DFT results

Formula, Symmetry, System, experiment, Functional, Remark, Result
KNaZn2P2, "P4mm, no. 99", -, -, HSE06, -, density 3.284 g/cm³; mean distance to the nearest neighbour 2.707 Å; lattice constant a 4.112 Å; lattice constant c 7.620 Å; mean distance from the K site to its 9 nearest neighbours 3.346 Å
YAu2, "I4/mmm, no. 139", -, -, PBEsol, -, bulk modulus 115 GPa
Ba2SiS4, "P2_1/m, no. 11", -, -, r²SCAN, doubtful, hole mass (harmonic mean over directions) 0.792 m_e
ordered Cu5Sn0.5Ge0.5, "C2/m, no. 12", -, -, LDA, -, volume 12.1 Å³ per atom
Ga2At3, "I4_1/amd, no. 141", +1.5% biaxial strain in the (110) plane, -, LDA, -, "energy relative to the unstrained cell 1.576 meV/atom; mean in-plane stress, positive in tension 0.464 GPa"
ordered SrBr0.75Cl1.25, "Pm, no. 6", +1.8% shear strain between [100] and [010], -, DSH, -, theoretical band gap 8.04 eV
B2NAs, P-4m2, -, -, HSE06, -, theoretical band gap 0.68 eV
La2PdCuGe2, "P-6m2, no. 187", -, -, HSE06, -, lowest optical phonon at the zone centre (negative if imaginary) 37.81 cm⁻¹
PtNiO4, "P2/m, no. 10", -, -, rVV10, -, shear modulus (Hill average) 47.60 GPa; Young's modulus (Hill average) 119.5 GPa; Poisson's ratio (Hill average) 0.256
Ta2Pt, "I4/mcm, no. 140", -, -, PBEsol, -, resistivity at 300 K 39.5 μΩ cm
Ba2Cu3AgO4, "C2/m, no. 12", -, -, HSE06, -, lattice constant a 11.57 Å; lattice constant b 5.704 Å; lattice constant c 5.925 Å; density 6.145 g/cm³; mean distance to the nearest neighbour 2.004 Å; β of the conventional cell 118.3 °
Y3ZrO, Pm-3m, -, -, OFR2, -, volume 22.1 Å³ per atom
Ta6Zn2AlIn3, "I4mm, no. 107", -, -, r²SCAN, -, lowest optical phonon at the zone centre (negative if imaginary) 59.77 cm⁻¹
chalcopyrite MgSnP2, -, -, -, PET-OMAD-S (machine-learned potential), -, mean lattice thermal conductivity at 300 K 15.55 W/(m K); lattice thermal conductivity across the c axis at 300 K 15.03 W/(m K); lattice thermal conductivity along the c axis at 300 K 16.61 W/(m K); mean lattice thermal conductivity at 300 K with a single isotope of each element 16.26 W/(m K)
WCu2In, P4/mmm, -, -, PBEsol, -, formation energy 0.29 eV per atom
Cu2InGaSe2S2, "Fmm2, no. 42", -, -, HSE06, -, mean electron effective mass 0.13 electron masses
MnSn2, "Pnnm, no. 58", -, -, PET-OMat-S (machine-learned potential), not the ground state; without LO-TO splitting, highest zone-center phonon frequency 239 cm⁻¹
Ag7Al, "Fm-3m, no. 225", -, -, r²SCAN, -, density of states within about 0.2 eV of the Fermi level 0.211 states/eV per atom
CsRbHOCl, P1, "+1.5% biaxial strain in the (001) plane, other dimensions held", -, PBEsol, without LO-TO splitting, highest zone-center phonon frequency 3652 cm⁻¹
Al4P2AsSb, "Pmm2, no. 25", -, -, PBEsol, -, hole mass (harmonic mean over directions) 0.360 m_e; shear modulus (Hill average) 38.90 GPa; Young's modulus (Hill average) 99.10 GPa; Poisson's ratio (Hill average) 0.274; Vickers hardness (empirical estimate) 5.874 GPa
NiSn, "P6_3/mmc, no. 194", -0.75% uniaxial strain along [0001], unstrained NiSn (P63/mmc): volume = 18.18 Å³/atom (diffraction), LDA, -, volume 16.3 Å³ per atom
Ti4AlGeN2, "P-6m2, no. 187", -, -, PBEsol, without LO-TO splitting, highest zone-center phonon frequency 610 cm⁻¹
NaLiSn2F6, R3, -, -, HSE06, -, theoretical smallest direct gap 5.128 eV; hole mass (harmonic mean over directions) 2.629 m_e; elastic constant C11 37.49 GPa; elastic constant C12 23.43 GPa; elastic constant C13 7.22 GPa; elastic constant C33 23.19 GPa
Co3InAl2, "P4/mmm, no. 123", -, -, HSEsol, -, lowest optical phonon at the zone centre (negative if imaginary) 125.1 cm⁻¹